According to HSE06@PBE, SiO2 (P6322) (-0.75% biaxial strain in the (11-20) plane) has a theoretical E_gap of 7.26 eV. As measured, unstrained SiO2 (phase not stated) has a band gap of 9.0 eV (300 K). At the GGA-PBE level, Ba3Ni4Pb4 (I-43m, #217) shows a length of lattice vector a of 8.275 Å. At the PBE+D4 level, wurtzite GaP shows an electron effective mass m* of 0.18 mₑ. In the lab, GaP (zincblende, F-43m) shows an electron mass of 0.35 m_e (X minimum). According to PBE+U, VNbO4 (Cmmm, #65) (ferromagnetically ordered) has a DOS near E_F (about ±0.4 eV) of 0.375 states/eV per atom, an electron spin polarization in an energy window around E_F of 75.87 % and a maximum site-projected spin moment of 1.648 μ_B. According to GGA-PBE, AlBAs2 (R3m, #160) (under uniaxial strain of +2.4% in the [1-100] direction) has a length of lattice vector a of 3.782 Å, a lattice parameter c of 18.67 Å, a density of 4.101 g/cm3, a mean nearest-neighbour distance of 2.202 Å, a shortest bond length from As to its first coordination sphere of 2.088 Å and a longest center-to-vertex distance in the As coordination polyhedron of 2.486 Å. At the rev-vdW-DF2 level, PdSeS (P2_1/c, #14) (+1% biaxial strain parallel to (001)) shows a mean atomic volume of 20.5 Å3/atom. At the GFN1-xTB (tight binding) level, Co4GeSi3 (P21) (+2.4% uniaxial strain along [010]) shows a mean atomic volume of 12.7 Å3/atom. According to PET-MAD-S 1.6 (machine-learned potential), HfVMoSi6 (P2, #3) has a Hill-averaged shear modulus G_H of 130.5 GPa and an E_Hill of 308.8 GPa. At the GGA-PBEsol level, SrAl2ZrO6 (R32) shows a mean atomic volume of 10.1 Å3/atom. According to CHGNet 0.3.0 (machine-learned potential), infinite-layer CaFeO2 (P4/mmm, #123) (constrained to the CaCuO2 lattice) has a Hill-averaged shear modulus G_H of 43.51 GPa, an E_Hill of 118.2 GPa, a c11 of 311.2 GPa, a c12 of 177.8 GPa, a c13 of 75.67 GPa and a c33 of 135.0 GPa. At the HSE06 level, a sheet of WSeTe (ε_biax = +0.5% in plane) shows a theoretical E_gap of 1.91 eV. According to MACE-MPA-0 (machine-learned potential), Ti3Co3GeSi2 (P-62m) has a mean atomic volume of 13.3 Å3/atom. At the GGA-PBE level, MoAg (Cmmm, #65) (+2.4% strain along the [100] axis, no transverse cell relaxation) shows a DOS near E_F (about ±0.2 eV) of 0.719 states/eV per atom, an average band velocity magnitude at E_F of 5.507 10⁵ m/s, an E_strain of 6.343 meV per atom and an applied uniaxial stress (σ > 0 for tension) of 4.701 GPa. According to GGA-PBEsol, ordered CsTa0.5Nb0.5O3 (Fm-3m, #225) has a bulk modulus B of 187 GPa. At the GGA-PBEsol level, a sheet of ordered NbSe0.5Te1.5 (+1.6% uniaxial strain along the shortest lattice vector) shows an in-plane strain perpendicular to the loading direction of -0.413 %. At the PET-OMat-S (machine-learned potential) level, Rh4SiAs (R-3m, #166) (remark: without LO-TO splitting) shows a highest-frequency Γ mode without LO–TO splitting of 356 cm-1. At the MACE-MPA-0 (machine-learned potential) level, IrCo2CuAl2 (P-4m2, #115) (remark: not the ground state) shows a lowest zone-center optical phonon frequency (negative if imaginary) of -39.36 cm-1. At the GGA-PBEsol level, CoPd3Ni2 (C2/m, #12) (under uniaxial strain of -1.5% in the [001] direction) shows a theoretical E_gap of 0.00 eV. According to GGA-PBEsol, Sr2SbH (P4/mmm, #123) (remark: without LO-TO splitting) has a highest-frequency Γ mode without LO–TO splitting of 680 cm-1. At the LDA level, calcite-type FeBO3 (R-3c, #167) (alternating spin-up and spin-down (0001) planes) (remark: doubtful: it includes the strain energy of another functional's geometry) shows a total energy with respect to the ferromagnetically initialised solution of -318.5 meV per Fe atom. According to MACE-MPA-0 (machine-learned potential), YScTa2O8 (P2) (+0.8% uniaxial strain along [010]) has an E_strain of 0.298 meV per atom and an applied uniaxial stress (σ > 0 for tension) of 0.958 GPa. According to HSE06@PBE, ordered Ga0.75Al0.25N (P3m1, #156) ((10-10) in-plane biaxial strain of +2.4%, no out-of-plane cell relaxation) has a theoretical E_gap of 3.16 eV. As measured, Ga0.75Al0.25N (alloy, amorphous) has an optical gap of 4.1 eV (film, from transmission cutoff near 300 nm, UV-visible transmission). At the PET-OMat-S (machine-learned potential) level, hexagonal InN (P = 3 GPa) shows a Hill-averaged shear modulus G_H of 56.69 GPa, an E_Hill of 149.2 GPa, a c11 of 218.2 GPa, a c12 of 104.0 GPa, a c13 of 90.91 GPa and a c33 of 211.9 GPa. As measured, InN (P63mc) has a C11 of 225 GPa (film, grazing-incidence inelastic x-ray scattering), a C13 of 108 GPa (film, grazing-incidence inelastic x-ray scattering) and a C33 of 265 GPa (film, grazing-incidence inelastic x-ray scattering). As measured, InN (wurtzite, P63mc) at ambient pressure has a C12 of 104 GPa (300 K). According to LDA, wurtzite CdSe (P6_3mc, #186) has a mean atomic volume of 27.6 Å3/atom. In the lab, CdSe (P63mc) shows a volume of 28.05 Å³/atom (diffraction). According to r²SCAN, Li2PdIn (F-43m, #216) (P = 5 GPa) has a length of lattice vector a of 6.216 Å, a density of 6.501 g/cm3, a mean nearest-neighbour distance of 2.692 Å and an average distance from the Pd site to its 8 nearest neighbors of 2.692 Å. At the GGA-PBEsol level, HfGeSi2O8 (C222, #21) shows a theoretical E_gap of 3.52 eV. According to GGA-PBEsol, Cr3Si-type V3Ge has a DOS near E_F (about ±0.2 eV) of 1.544 states/eV per atom. At the GGA-PBEsol level, BaCoFeAs2 (I-4m2, #119) (+1% biaxial strain parallel to (001)) shows a length of lattice vector a of 3.903 Å, a lattice parameter c of 12.56 Å, a density of 6.979 g/cm3, a mean nearest-neighbour distance of 2.517 Å, a shortest bond length from Ba to its first coordination sphere of 3.355 Å and a longest center-to-vertex distance in the Ba coordination polyhedron of 3.903 Å. At the AM05 level, ordered Ta0.25Nb0.75P (Pm, #6) (remark: doubtful: it includes the strain energy of another functional's geometry) shows a ΔH_f of -0.42 eV atom⁻¹. At the SevenNet-l3i5 (machine-learned potential) level, CdAl2O4 (Imma) shows a ΔH_f of -2.25 eV atom⁻¹. Experiment gives CdAl2O4 (Fd-3m) a formation enthalpy of -1917 kJ/mol, or -2.838 eV/atom (298 K, Kubaschewski's thermochemical tables). According to r²SCAN, Mn6IrPd (P-6m2, #187) has a DOS near E_F (about ±0.2 eV) of 0.751 states/eV per atom. According to vdW-DF-cx, IrRh (P4/mmm, #123) has a lowest zone-center optical phonon frequency (negative if imaginary) of 172.8 cm-1.